Calculated properties

Mg(ClO4)2 (space group P21/c) / DFT-r2SCAN / total magnetic moment per atom: 0.0 μB per atom
tetragonal ScMnGe (space group P4/nmm, No. 129) / DFT-r2SCAN / total magnetic moment per atom: 0.0 μB per atom
monoclinic RbAuSe3 (space group C2/c, No. 15) / r²SCAN+rVV10 / mass density: 5.82 g/cm3 / crystal binding energy relative to isolated atoms: 3.04 eV/atom
cubic Na2C2 (space group Pa-3, No. 205) / DFT-r2SCAN / volume: 18 Å^3/atom [observed: Na2C2 (I41/acd): volume 18.12 Å³/atom (diffraction)]
δ′-NbN / DFT-r2SCAN / rigidity modulus: 213 GPa / Young's modulus E: 527 GPa [observed: NbN (hexagonal epsilon, P63/mmc): shear modulus 201 GPa (ceramic, 300 K, ultrasonic measurements); NbN (hexagonal): Young's modulus 480 GPa]
orthorhombic Ti4Be3Si3 (space group Pmmm, No. 47) / DFT-r2SCAN / ΔHf: -0.6 eV/atom
orthorhombic CrRuAs (space group Pnma, No. 62) / DFT-PBE / total magnetic moment per atom: 0.0 μB per atom
orthorhombic NiP (space group Cmc2_1, No. 36) / DFT-PBE / ΔHf: -0.4 eV/atom